[hybrid DFT (HSE06)] FrLaO2 (space group P63/mmc) (remark: without LO-TO splitting): highest phonon wavenumber at q = 0 (without LO–TO splitting) = 433 cm^-1
[r²SCAN+rVV10] tetragonal Ag2AlBSe4 (space group I-4) (remark: without LO-TO splitting): highest phonon wavenumber at q = 0 (without LO–TO splitting) = 545 cm^-1
[DFT (r2SCAN)] NaLi6TaO6 (space group R-3m) (remark: without LO-TO splitting): highest phonon wavenumber at q = 0 (without LO–TO splitting) = 745 cm^-1
[r²SCAN+rVV10] orthorhombic K2S3 (space group Cmc21) (remark: without LO-TO splitting): highest phonon wavenumber at q = 0 (without LO–TO splitting) = 462 cm^-1
[hybrid DFT (HSE06)] BeCO3 (space group R-3c) (remark: without LO-TO splitting): highest phonon wavenumber at q = 0 (without LO–TO splitting) = 1488 cm^-1
[DFT (r2SCAN)] tetragonal Na2(ClO4)Cl (space group P4/nmm) (remark: without LO-TO splitting): highest phonon wavenumber at q = 0 (without LO–TO splitting) = 1125 cm^-1
[DFT (r2SCAN)] trigonal Li2SrMgSb2 (space group P3m1) (remark: without LO-TO splitting): highest phonon wavenumber at q = 0 (without LO–TO splitting) = 370 cm^-1
[DFT (r2SCAN)] Cs2PdC2 (space group P-3m1) (remark: without LO-TO splitting): highest phonon wavenumber at q = 0 (without LO–TO splitting) = 1860 cm^-1 [lab value: highest zone-centre phonon = 1841 cm⁻¹ (powder, Raman)]
[DFT (r2SCAN)] monoclinic Li3AlGeO5 (space group C2/c) (remark: without LO-TO splitting): highest phonon wavenumber at q = 0 (without LO–TO splitting) = 749 cm^-1
[r²SCAN+rVV10] K3NaAu2As2 (space group P21/m) (remark: without LO-TO splitting): highest phonon wavenumber at q = 0 (without LO–TO splitting) = 219 cm^-1
[DFT (r2SCAN)] tetragonal Zn(N3)2 (space group I-42d) (remark: without LO-TO splitting): highest phonon wavenumber at q = 0 (without LO–TO splitting) = 2308 cm^-1
[r²SCAN+D4] orthorhombic ScOAt (space group Pmmn) (remark: without LO-TO splitting): highest phonon wavenumber at q = 0 (without LO–TO splitting) = 532 cm^-1